Simulation summary

- YAgO [P4/nmm, No. 129]: MS2 computed band gap 0.0 eV
- LiAgAl₂S₄ [I4̄, No. 82]: DFT (r2SCAN) CBM effective mass 0.30 mₑ
- platinum monosilicide [P4/nmm, No. 129]: DFT (r2SCAN) density of states N(E) averaged over approximately EF ± 0.4 eV 0.161 states/eV per atom
- OsIr₃ [Cmmm, No. 65]: HSEsol+SOC density of states N(E) averaged over approximately EF ± 0.2 eV 0.652 states/eV per atom, average electron speed at the Fermi level 7.454 10⁵ m/s
- Nb₂Pt [I4/mcm, No. 140]: DFT (LDA) density of states N(E) averaged over approximately EF ± 0.2 eV 0.982 states/eV per atom
- Al2SnS [I-42d]: PET-MAD-S 1.6 (machine-learned potential) bulk modulus 49 GPa
- Ba6ZrSe8 [Fm-3m]: hybrid DFT (HSE06) computed band gap 2.8 eV
- RbLiSnCl6 [P312], at 3 GPa: BLYP computed band gap 3.0 eV
- ordered Mg₀.₅Zn₀.₂₅Cd₀.₂₅Te [Pm, No. 6]: DFT (PBEsol) reciprocal of the direction-averaged inverse hole effective mass 0.324 mₑ, Hill-averaged shear modulus GH 13.89 GPa, Hill Young's modulus EH 37.35 GPa, highest Γ-point phonon frequency of the simulation cell 260.0 1/cm, enthalpy of mixing ΔH_mix from the Pmn21 end members MgCdTe₂ and MgZnTe₂ 3.172 meV/atom, Hill-averaged Poisson ratio 0.345
- Ca2SrHf2O7 [I4/mmm]: WC computed band gap 3.5 eV
- zinc-blende Si₀.₅Ge₀.₅, +1.5% uniaxial strain along [110]: Tersoff (force field) atomic volume 21 Å³/atom
- Sc₂AsS [P6₃/mmc, No. 194]: DFT (PBEsol) (remark: without LO-TO splitting) top zone-centre optical mode 302 1/cm
- ScCo2Al [Fm-3m], on the lattice of ScCo2Sn: HSE03 computed band gap 0.0 eV
- HfTa2W3C6 [P4mm], on the lattice of HfTa2Nb3C6: SCAN density of states N(E) averaged over approximately EF ± 0.4 eV 0.406 states/eV per atom
- ZnLi₂SiS₄ [Pmn2₁, No. 31]: DFT (PBEsol) (remark: doubtful) reciprocal of the direction-averaged inverse hole effective mass 1.280 mₑ
- B1 cadmium(II) sulfide, +2% biaxial strain in the (001) plane, other dimensions held: SCAN0 computed smallest valence-to-conduction band gap at the same k-point 3.411 eV; vs experiment: unstrained CdS (P63mc): band gap 2.5 eV
- Lu₂O₂Te [P3̄m1, No. 164]: DFT (PBEsol) (remark: without LO-TO splitting) top zone-centre optical mode 465 1/cm
- SrPdAg₄ [P6̄m2, No. 187], -3% biaxial strain in the (10-10) plane: PET-OMAD-S (machine-learned potential) lowest zone-center optical phonon frequency (negative if imaginary) 49.63 1/cm
- CoPdCu₂N [P4/mmm, No. 123], -1.5% biaxial strain in the (001) plane: DFT (r2SCAN) atomic volume 11 Å³/atom
- SnHfS₄ [R3m, No. 160]: optB88-vdW atomic volume 22 Å³/atom
- Sc₂Mn₂Ni₃Rh [Fmmm, No. 69]: DFT (r2SCAN) density of states N(E) averaged over approximately EF ± 0.2 eV 0.406 states/eV per atom, electron spin polarization in an energy window around EF -24.15 %, highest spin moment of any atom 3.966 μB
- cadmium carbodiimide [I4̄2d, No. 122]: DFT (PBEsol) Hill-averaged shear modulus GH 11.89 GPa, Hill Young's modulus EH 33.11 GPa, C11 50.64 GPa, C12 37.40 GPa, C13 65.18 GPa
- YAsTe [P4/nmm], at 4.5 GPa: AM05 computed band gap 0.0 eV
- K₂Cd₂SnTe₄ [C2/m, No. 12]: PET-MAD-S 1.6 (machine-learned potential) bulk modulus 20 GPa